DFT results

Crystal & Symmetry & System & Theory & Remark & Result & expt. \\
\hline
SrAlSiH & P3m1, No. 156 & (01$\bar{1}$2) slab & r²SCAN+rVV10 & may be polar & surface formation energy 1.10 J m⁻² & - \\
Sc$_3$AlO & Pm$\bar{3}$m, No. 221 & - & r²SCAN+rVV10 & - & magnetization M 0.00 μB per atom & - \\
CeOs$_2$B$_2$ & Fddd, No. 70 & compare: elements & RPBE & - & V$_0$ (RPBE) 15.21 Å^3/atom; energy of formation E$_f$ at the RPBE level -0.486 eV/atom; maximum atomic moment m$_{max}$ at the RPBE level 0.00 Bohr magnetons & - \\
FeSi$_{31}$ & I$\bar{4}$3m, No. 217 & - & DFT-r2SCAN & - & calculated energy gap 0.65 eV & - \\
high-temperature monoclinic bismuth orthophosphate & - & - & DFT-r2SCAN & - & magnetization M 0.00 μB per atom & - \\
YGeBr & P$\bar{3}$m1, No. 164 & - & r²SCAN+D4 & - & atomic volume 26.7 Å^3/atom & - \\
Lu2Ir2Ga & Immm & - & DFT-r2SCAN & - & atomic volume 19.1 Å^3/atom & - \\
Na$_7$Lu$_8$AgS$_{16}$ & R$\bar{3}$m, No. 166 & - & DFT-HSE06 & - & heat of formation -1.94 eV/atom & - \\
InGa$_{15}$N$_{16}$ & P3m1, No. 156 & - & r²SCANh & - & calculated band gap in the presence of spin-orbit coupling 2.83 eV; ρ 6.24 g/cm^3; energy relative to the most stable decomposition products 16 meV atom⁻¹ & - \\
beta-Li3PO4 & Pmn21 & gap: HSE06, wavelength: 589, thickness: 500 & r²SCAN with independent particles and HSE06's gap, at long wavelengths & - & static refractive index in the independent-particle approximation 1.56; static birefringence Δn (IPA) 0.003 & refractive index 1.55 (at 589 nm, least principal value, optical mineralogy) \\
antiperovskite La3InO & Pm-3m & (111) surface & r²SCAN+rVV10 & - & surface formation energy 1.20 J m⁻² & - \\
Os$_2$B$_3$ & P6$_3$/mmc, No. 194 & - & r²SCAN+rVV10 & - & atomic volume 9.5 Å^3/atom & - \\
Zr$_2$ON$_2$ & C2/m, No. 12 & carbon at the nitrogen position & the study of a defect (r²SCAN, along one configuration coordinate) & - & HR factor of the defect 9.0 & - \\
zinc-blende InP & F-43m & - & HSE06+D3 & - & heat of formation -0.29 eV/atom & formation enthalpy -75 kJ/mol (298 K, thermochemical tables) \\
ScAu2In & Fm-3m & (211) surface & DFT-r2SCAN & - & electron work function 4.05 eV & - \\
ScAuGe & P6$_3$mc, No. 186 & (0001) slab & DFT-r2SCAN & - & surface formation energy 1.44 J m⁻² & - \\